Task: estimate the DFT-r2SCAN result for a neutral scandium antisite on the sodium site (site 2 of 2) in Cl6LiNa2Sc (R3) (40-atom cell).
Answer: calculated widest gap near the Fermi level 3.479 eV and calculated gap between filled and empty levels 0.000 eV

Task: estimate the PBE0 result for Mn_{Ru} in Al2Ru3La5 (I213, No. 199) (site fraction 1/12) (remark: doubtful).
Answer: calculated widest gap near the Fermi level 0.647 eV, calculated gap between filled and empty levels 0.647 eV and net spin moment of the cell 3 μB

Task: estimate the optB88-vdW result for P_{O} (site 1 of 4) in vesignieite BaH2Cu3V2O10 (C2/m, No. 12) (site fraction 1/20) (remark: not the ground state; doubtful: the moment doesn't fit the electron count, so bands are partly filled on this k-mesh).
Answer: calculated widest gap near the Fermi level 1.076 eV and calculated gap between filled and empty levels 0.000 eV

Task: estimate the DFT-r2SCAN result for Cd substituting for Zn (site 4 of 4) in Zn6SSe5 (R3) (1 in 24).
Answer: calculated widest gap near the Fermi level 1.948 eV and calculated gap between filled and empty levels 1.948 eV

Q: What does DFT-HSE06 give for Sr_{Ca} in calcium hexafluorozirconate (CaZrF6) (Cmme, No. 67) (site fraction 1/4)?
A: The calculated widest gap near the Fermi level is 8.662 eV and the calculated gap between filled and empty levels is 8.662 eV.

Q: What does optB88-vdW give for As_{O} (site 2 of 4) in α-strontium metatantalate (site fraction 1/24)?
A: The calculated widest gap near the Fermi level is 0.968 eV and the calculated gap between filled and empty levels is 0.416 eV.
Experiment gives undoped SrTa2O6 (orthorhombic, Pnma) a band gap of 4.4 eV.

Q: What does DD-RSH-CAM give for Pb_{Si} in orthorhombic silicon disulfide (Ibam, No. 72) (25% Pb-doped)?
A: The calculated widest gap near the Fermi level is 3.373 eV and the calculated gap between filled and empty levels is 3.373 eV.

Task: estimate the MS0 result for PtHfSr2O6 (C2/m, No. 12).
Answer: calculated widest gap near the Fermi level 2.166 eV and calculated gap between filled and empty levels 2.166 eV

Q: What does DFT-HSE06 give for Zn3Si3WO12 (R3)?
A: The calculated widest gap near the Fermi level is 5.433 eV and the calculated gap between filled and empty levels is 5.433 eV.

Task: estimate the evGW0@r2SCAN result for Mg_{Ba} (site 2 of 3) in Ta2Ba4O9 (P63/m, No. 176) (site fraction 1/8).
Answer: calculated widest gap near the Fermi level 5.734 eV and calculated gap between filled and empty levels 5.734 eV

Task: estimate the HSE06+D3(BJ) result for substitutional vanadium on the Sn site in 1T-tin diselenide (11.1% V-doped).
Answer: calculated widest gap near the Fermi level 0.735 eV, net spin moment of the cell 1.005 μB and largest spin moment on one atom 1.915 μB
When undoped SnSe2 (P-3m1) is measured, the band gap is 1.02 eV.

Task: estimate the DFT-r2SCAN result for a sheet of Ag2HfCl6.
Answer: calculated widest gap near the Fermi level 3.017 eV and calculated gap between filled and empty levels 3.017 eV

Q: What does DFT-HSE06 give for Sc_{Hf} in Hf2Ba3O7 (I4/mmm, No. 139) (site fraction 1/4)?
A: The calculated widest gap near the Fermi level is 4.601 eV, the calculated gap between filled and empty levels is 0.000 eV and the largest spin moment on one atom is 0.390 μB.

Q: What does DFT-HSE06 give for a neutral rubidium antisite on the potassium site in KNbO4Rb2 (I-42m) (32-atom cell)?
A: The calculated widest gap near the Fermi level is 4.720 eV and the calculated gap between filled and empty levels is 4.720 eV.

Task: estimate the DFT-HSE06 result for Sc_{La} (next to 3 H) in La2Se2HF (P-6m2, No. 187) (site fraction 1/8).
Answer: calculated widest gap near the Fermi level 2.348 eV and calculated gap between filled and empty levels 2.348 eV

Task: estimate the DD-RSH-CAM result for CsGeBiBr6 (P312, No. 149).
Answer: calculated widest gap near the Fermi level 4.617 eV and calculated gap between filled and empty levels 4.617 eV

Task: estimate the DFT-HSE06 result for Ca_{Te} (3-fold site) in digallium pentatelluride (Ga2Te5) (I4/m, No. 87) (site fraction 1/20).
Answer: calculated widest gap near the Fermi level 1.488 eV and calculated gap between filled and empty levels 1.488 eV
Experimentally, Ga2Te5 (I4/m) has a smallest direct gap of 1.36 eV (film, optical absorption corrected for scattering).

Q: What does MS0 give for Ge3Bi12SiTe20 (P31m, No. 157)?
A: The calculated widest gap near the Fermi level is 0.298 eV and the calculated gap between filled and empty levels is 0.000 eV.

Q: What does DFT-HSE06 give for Zn2KBO3Br2 (R32, No. 155)?
A: The calculated widest gap near the Fermi level is 5.429 eV and the calculated gap between filled and empty levels is 5.429 eV.
When Zn2KBO3Br2 (R32) is measured, the optical gap is 6.01 eV (UV absorption edge).

Q: What does DFT-r2SCAN give for Al2ZnSeTe3 (P1, No. 1)?
A: The calculated widest gap near the Fermi level is 2.066 eV and the calculated gap between filled and empty levels is 2.066 eV.

Q: What does HISS give for Cd2Hg2SSe3 (Pm)?
A: The calculated widest gap near the Fermi level is 0.991 eV and the calculated gap between filled and empty levels is 0.991 eV.

Q: What does DFT-HSE06 give for Al4BaSe7 (Pc, No. 7)?
A: The calculated widest gap near the Fermi level is 3.515 eV and the calculated gap between filled and empty levels is 3.515 eV.

Task: estimate the evGW0@r2SCAN result for ZnC4H2O4 (C2/c).
Answer: calculated widest gap near the Fermi level 7.026 eV and calculated gap between filled and empty levels 7.026 eV

Task: estimate the DFT-HSE06 result for Rb3ErP2O8 (P-3m1) (remark: doubtful).
Answer: calculated widest gap near the Fermi level 6.043 eV

Task: estimate the DFT-HSE06 result for Ru_{Ta} in VTaO5 (Pnma, No. 62) (site fraction 1/4) (remark: doubtful: the moment doesn't fit the electron count, so bands are partly filled on this k-mesh).
Answer: calculated widest gap near the Fermi level 0.938 eV, calculated gap between filled and empty levels 0.000 eV, net spin moment of the cell 2 μB and largest spin moment on one atom 1.387 μB

Task: estimate the DFT-HSE06 result for BiRh2Ba3O9 (P-3m1, No. 164) (remark: doubtful: the moment doesn't fit the electron count, so bands are partly filled on this k-mesh).
Answer: calculated widest gap near the Fermi level 0.326 eV, calculated gap between filled and empty levels 0.000 eV and largest spin moment on one atom 0.836 μB

Task: estimate the DFT-HSE06 result for Cu2CdIn2Se5 (P1).
Answer: calculated widest gap near the Fermi level 0.577 eV and calculated gap between filled and empty levels 0.577 eV

Q: What does DFT-HSE06 give for V_{S}× in AlAuS2 (R-3m, No. 166) (supercell size: 64 atoms)?
A: The calculated widest gap near the Fermi level is 2.502 eV and the calculated gap between filled and empty levels is 2.502 eV.

Q: What does DFT-HSE06 give for P_{S} in CuCsS (Cmcm, No. 63) (site fraction 1/12)?
A: The calculated widest gap near the Fermi level is 1.328 eV, the calculated gap between filled and empty levels is 1.284 eV, the net spin moment of the cell is 1 μB and the largest spin moment on one atom is 0.323 μB.

Task: estimate the optB86b-vdW result for a neutral O vacancy (next to 4 In) in In4SnO8 (C2/m) (26-atom cell).
Answer: calculated widest gap near the Fermi level 1.051 eV and calculated gap between filled and empty levels 1.051 eV

Q: What does r2SCAN+D3(BJ) give for a neutral In vacancy (site 3 of 3) in InAlP2 (Cm) (36-atom cell)?
A: The calculated widest gap near the Fermi level is 0.765 eV and the calculated gap between filled and empty levels is 0.000 eV.
Measurements on In0.5Al0.5P (zincblende random alloy, F-43m) find a smallest direct gap of 2.6 eV (film, low-temperature optical absorption).

Q: What does DFT-PBEsol give for O_{i}× in PbSrSe2 (R-3m, No. 166) (supercell size: 28 atoms)?
A: The calculated widest gap near the Fermi level is 1.257 eV and the calculated gap between filled and empty levels is 1.257 eV.